Calculated properties

compound & symmetry & system & theory & computed bandgap energy [eV] & experiment \\
\hline
intermetallic KCd2 & P6/mmm, No. 191 & - & DFT-r2SCAN & 0.00 & - \\
LiTcO4 & Cmcm & - & GW (G0W0 from r2SCAN) & 5.85 & - \\
AuIn3Sb2Te2 & P-4m2, No. 115 & - & DFT-HSE06 & 0.00 & - \\
strontium gallium tantalate (Sr2GaTaO6) & I4/m, No. 87 & - & DFT-HSE06 & 5.74 & - \\
C15 CaAl2 & - & - & DFT-r2SCAN & 0.00 & - \\
TlHgF3 & Pm-3m & - & r2SCAN+rVV10 & 2.03 & - \\
Ra2InO3Cl & P4/nmm, No. 129 & - & DFT-HSE06 & 2.96 & - \\
LuCu3ZnS4 & Pmc21 & - & DFT-HSE06 & 2.00 & - \\
sodium cobalt oxide NaCo2O4 & Pmma, No. 51 & - & r2SCAN+U & 1.44 & - \\
RbBe3O2N & Amm2, No. 38 & - & DFT-HSE06 & 2.43 & - \\
AgCu3SiS4 & P-43m, No. 215 & - & DFT-PBE & 0.00 & - \\
barium magnesium fluoride BaMg2F6 & P4/mmm, No. 123 & - & DFT-HSE06 & 9.39 & - \\
lanthanum ruthenium gold phosphide LaRuAuP2 & P4/nmm, No. 129 & - & DFT-HSE06 & 0.00 & - \\
lithium cobalt iodide Li2CoI4 & I-42m, No. 121 & - & r2SCAN+U+rVV10 & 2.57 & - \\
LaPCl & P2_1/c, No. 14 & - & G0W0 with spin-orbit coupling & 1.60 & - \\
Mg3PoSe2 & Cmc2_1, No. 36 & - & DD-r2SCANH with spin-orbit coupling & 3.05 & - \\
copper scandium sulfide Cu3ScS3 & R-3, No. 148 & - & DFT-r2SCAN & 1.20 & Cu3ScS3 (trigonal, P-3): band gap 1.86 eV (thermal gap from conductivity) \\
tungsten molybdenum boride W3MoB2 & Cmmm, No. 65 & ISPIN = 1 & DFT-r2SCAN & 0.00 & - \\
NiAs-type magnesium polonide & - & - & HSEsol & 0.94 & - \\
vanadium iron silicide VFe5Si2 & P4/mmm, No. 123 & - & DFT-r2SCAN & 0.00 & - \\
wolframite-type manganese molybdate & P2/c, No. 13 & - & DFT-r2SCAN & 1.21 & - \\
KCrCl3 & P21/c & - & r2SCAN+rVV10 & 1.50 & - \\
Cu2SiS3 & Imm2, No. 44 & - & HSE06 with spin-orbit coupling & 1.15 & Cu2SiS3 (Cc): band gap 2.56 eV (powder) \\
aluminum arsenite (AlAsO3) & R-3, No. 148 & - & DFT-HSE06 & 5.11 & - \\